Task: estimate the r²SCAN result for NaPd<sub>4</sub>Sn<sub>4</sub> (310) [I4/m].
Answer: surface formation energy 0.62 J m-2

Task: estimate the r2SCAN+rVV10 result for Sr<sub>9</sub>O<sub>7</sub> [R-3m].
Answer: total magnetic moment per atom 0.01 μB/atom

Task: estimate the Meep, on r2SCAN result for ErScNb<sub>2</sub>Ru<sub>4</sub> [P4/mmm].
Answer: wire-grid polarisation extinction ratio for 365 nm light 45.1 dB and wire-grid polarizer transmittance at 365 nm 61 %

Task: estimate the r²SCAN result for CaGeN<sub>2</sub> [P4<sub>1</sub>2<sub>1</sub>2].
Answer: static dielectric constant 13.1

Q: What does r²SCAN give for Ir<sub>2</sub>Pt<sub>6</sub>BeSi<sub>3</sub> (100) [Cmmm]?
A: The surface formation energy is 2.10 J m-2.

Task: estimate the G0W0 from r2SCAN result for TlReO4 [I41/a] (start: r²SCAN).
Answer: minimum direct band gap E<sub>g</sub> (G0W0 on r2SCAN) 5.13 eV and minimum direct gap minus fundamental gap from G0W0 on top of r2SCAN 0.06 eV

Q: What does r²SCAN give for 3R-LiTiS<sub>2</sub> (0001) [R-3m]?
A: The workfunction is 2.47 eV.

Task: estimate the HSE06 result for Si<sub>3</sub>P<sub>4</sub> [C2/m] (temperature: 300).
Answer: κ<sub>ph</sub> at 300 K along the most thermally conductive direction, from the BTE at the HSE06 level 55.99 W/m-K, isotropic average of κ<sub>l</sub> at 300 K in the absence of isotopic disorder (HSE06 Boltzmann transport calculation) 25.92 W/m-K, proportion of heat-carrying phonon scattering due to 4-phonon interactions at 300 K (Peierls-Boltzmann equation, HSE06 hybrid functional) 8.7 %, cutoff MFP giving half of the total lattice thermal conductivity at 300 K by the BTE with the HSE06 hybrid functional 129.4 nm, lattice contribution to the a-axis thermal conductivity at 300 K (HSE06 + BTE) 17.21 W/m-K and κ<sub>ph</sub>,b (300 K, HSE06 BTE) 55.99 W/m-K

Task: estimate the r²SCAN result for DyCo3B2 [P6/mmm].
Answer: atomic volume 10.7 A^3/atom
When DyCo3B2 (P6/mmm) is measured, the volume is 11.02 Å³/atom (diffraction).

Task: estimate the r²SCAN result for BaMg<sub>4</sub>SnBi<sub>2</sub> [R-3m] (temperature: 300).
Answer: lattice thermal conductivity κ<sub>L</sub> in the c direction at 300 K from the phonon BTE with the r2SCAN functional 3.80 W/m-K

Task: estimate the r²SCAN result for CsHgGaSe3 [C2/c].
Answer: modulus of rigidity 12 GPa and Young's modulus E 32 GPa

Q: What does a symmetry test for piezoelectricity give for Zn(NH<sub>2</sub>)F [I4mm]?
A: The largest squared coupling factor of the longitudinal thickness mode is 0.0 %, the d<sub>33</sub>,max is 0.0 pC/N, the magnitude of the longitudinal piezoelectric coefficient d<sub>33</sub> along c is 0.0 pC/N, the e<sub>33</sub>,max is 0.00 C m⁻², the highest e<sub>31</sub>,f of a substrate-clamped film is 0.00 C m⁻² and the highest longitudinal piezoelectric g constant is 0.0 mV m/N.